Computed values

formula  functional  longitudinal speed of sound in a polycrystal [km/s]  transverse speed of sound in a polycrystal [km/s]  elastic Debye temperature [K]  observed
CsCl-type YCu  PET-OMat-S (machine-learned potential)  4.350  2.356  284.1  YCu (Pnma): Debye temperature 260 K (calorimetric, calorimetry 2-80 K)